First-principles data

Within DFT-PBEsol, Fe₃Pt₂ in I4/mmm is found to have a mass density of 14.15 g/cm³, a mean nearest-neighbour (NN) spacing of 2.620 Å, an a of 2.663 Å, a cell length c of 18.46 Å and a mean distance between the platinum site and the 14 closest atoms of 2.804 Å.
Within LAK, W₃AlC₂ in P6₃/mmc (remark: doubtful: it includes the strain energy of another functional's geometry) is found to have a formation energy of 0.20 eV atom⁻¹.
A 2D form of PtSSe was studied in HSEsol (remark: doubtful: this k-mesh is coarse for a metal), where its workfunction equals 4.86 eV.
argutite (germanium oxide) (+2% uniaxial strain along [001]) was studied in GW (G0W0@PBE), where its calculated band gap equals 3.04 eV. Measurements on unstrained GeO2 (rutile, P42/mnm) find a band gap of 4.6 eV (single crystal, spectroscopic ellipsometry).
FeSi-type PtAl (at 8 GPa) was studied in DFT (r2SCAN), where its melting temperature equals 2059 K. In the lab, PtAl (P213) at ambient pressure shows a melting point of 1554 °C.
Within hybrid DFT (HSE06), ScAlIn₂N₄ in P2/m (-2% biaxial strain in the (001) plane) is found to have a calculated Eg^dir of 2.531 eV.
Ta₃NbO₁₀ in Pm was studied in TPSS (remark: doubtful), where its reciprocal of the direction-averaged inverse hole effective mass equals 2.202 mₑ.
GeSi₃C₃Sn in P3m1 (at 2 GPa) was studied in GFN1-xTB (tight binding), where its electronic DOS in a window of about ±0.4 eV centered on the Fermi energy equals 0.123 states/eV per atom.
Within DFT-PBEsol, face-centered cubic nickel is found to have a magnetic moment per atom of 0.62 μB per atom. Measurements on Ni (Fm-3m) find a saturation moment per atom of 0.606 μB (extrapolated to 0 K).
Within DFT-PBE, HfTa₂NbN₄ in P3m1 is found to have a mass density of 10.55 g/cm³, a mean nearest-neighbour (NN) spacing of 2.015 Å, an a of 3.219 Å, a cell length c of 12.08 Å and a mean distance between the hafnium site and the 4 closest atoms of 2.093 Å.
Within DFT (r2SCAN), MgBe₂As₂ in P3̄m1 (remark: doubtful: two programs disagree under PBEsol) is found to have a birefringence (ne − no) of 0.017.
Within PET-OMAD-S (machine-learned potential), Ti2HgN2 in P4mm (at 15 GPa) is found to have an average volume per atom of 14.0 Å³/atom.
Within PET-MAD-S 1.6 (machine-learned potential), AlGaN₂ in R3̄m is found to have a formation energy of -0.83 eV atom⁻¹.
ScGaN₂ in C2/m was studied in vdW-DF, where its calculated Eg^dir equals 1.264 eV.
Within DFT (LDA), Si₂CO₆ in C2 is found to have an effective mass of electrons of 2.29 mₑ.
Within PBE+U, SrNi₃Pb₄O₁₂ in R3 is found to have an average volume per atom of 13.3 Å³/atom.